DFT results

compound; space group; system; method; remark; result; measured
Fe5Ni; Cmmm; (010) surface, 7.8 Å film; AM05; -; vacuum work function 4.58 eV; -
Sr3P4(010); Fdd2, #43; film thickness 8.6 Å; r2SCAN; -; CBM depth below vacuum 1.99 eV; -
ZnSiSb2(11-20); P3m1, #156; film thickness 8.6 Å; LDA; -; CBM depth below vacuum 4.54 eV; -
B20 ReSi(001); -; film thickness 4.8 Å; PBEsol; -; "mean NN distance 2.401 angstrom; slab thickness d between the centres of the outermost atoms 3.044 angstrom; minimum distance between any two atoms 2.401 angstrom"; -
AuCu3Sn4; C2/m, #12; -; PBE; -; density of states within about 0.4 eV of the Fermi energy 0.336 states/eV per atom; -
CoCuAl2; Cmmm, #65; Ni(Cu) center (next to 6 Al and 4 Co), site fraction 1/9; LDA; -; energy of substitution -0.60 eV; -
Al6P2AsSb3; Pmm2, #25; neutral V(Al) center (site 6 of 6), 48-atom cell, chemical potentials of the pure elements; r2SCAN; doubtful: it includes the strain energy of another functional's geometry; ΔE_f 3.60 eV; -
Fe3SSe2; P3m1, #156; two-dimensional crystal, layer number N = 1; LDA; doubtful; vacuum work function 4.74 eV; -
AuCu3(11-20); R-3m, #166; film thickness 6.7 Å; EAM (force field); -; surface energy 1.55 J m-2; -
PbPTe3; R-3, #148; two-dimensional crystal, number of layers: 2; r2SCAN+rVV10; -; CBM depth below vacuum 4.08 eV; -
rock-salt LiCl(001); Fm-3m, #225; film thickness 12.8 Å; LAK; -; CBM depth below vacuum 0.74 eV; -
VMoCo4; C2/m; -; PBE+D2; doubtful: it includes the strain energy of another functional's geometry; enthalpy of formation 0.02 eV/atom; -
ordered AlP0.5As0.5; R3m, #160; -; SevenNet-0 (machine-learned potential); without LO-TO splitting; ω_max(Γ) 389 cm^-1; -
B2TaNbO8; I-4m2; neutral Ta-on-Nb antisite, 48-atom cell, from the pure elements; LDA; doubtful: it includes the strain energy of another functional's geometry; ΔE_f -0.59 eV; -
orthorhombic LaGaO3; -; -; MACE-MPA-0 (machine-learned potential); -; mean atomic volume 12.2 Å3/atom; volume 11.74 Å³/atom (diffraction)
Mo6PtAl; Pm-3, #200; Ge(Al) center, site fraction 1/4; PBEsol; -; "lattice parameter a 4.934 angstrom; ⟨d⟩ from the doped site to its 12 NNs 2.749 angstrom; relative change in volume per atom -0.077 %"; -
fcc Fe(001); Fm-3m, #225; film thickness 7.0 Å; PBE; not the ground state; calculated band gap 0.00 eV; bulk Fe (gamma, Fm-3m): band gap 0 eV (metallic, no gap)
ordered Hf0.5Zr0.5O2; Pc, #7; neutral Hf(Zr) center, supercell size: 24 atoms; HSE06; -; "calculated largest energy gap near the Fermi level 5.649 eV; calculated gap between the highest occupied and lowest unoccupied levels 5.649 eV"; -
MnCoNi2(110); Pmmm, #47; film thickness 8.1 Å; PBEsol; "not the ground state; doubtful"; "density of states within about 0.2 eV of the Fermi energy 1.132 states/eV per atom; spin polarization P close to the Fermi level -35.52 %; max. atomic spin moment m_s 3.420 μ_B"; -
C40 NbSi2(0001); P6_222, #180; film thickness 10.9 Å; PW91; -; density of states within about 0.2 eV of the Fermi energy 0.759 states/eV per atom; -
cubic ScN(110); -; film thickness 16.0 Å; PBEsol; -; calculated band gap 0.00 eV; bulk ScN (Fm-3m): band gap 0.9 eV
TaCo2Al; P4/mmm, #123; -; PBE; doubtful: it includes the strain energy of another functional's geometry; enthalpy of formation -0.35 eV/atom; -
Zr2Ga; I4/mcm; -; MACE-MPA-0 (machine-learned potential); -; enthalpy of formation -0.47 eV/atom; formation enthalpy -160.2 kJ/mol, or -0.5535 eV/atom (powder, high-temperature direct synthesis calorimetry)
Sr2MgMoO6; I4/m, #87; -; PBEsol; -; enthalpy of formation -2.77 eV/atom; -